DFT results

1. ZrCl4 [P2/c]: PBE+D3(BJ) volume 28 Å³ per atom [experimental value: volume 27.82 Å³/atom (diffraction)]
2. MgMnSe2 (magnesium manganese selenide) [I4_1/amd]: hybrid DFT (HSE06) calculated smallest direct gap 2.079 eV, largest spin moment on one atom 4.511 μB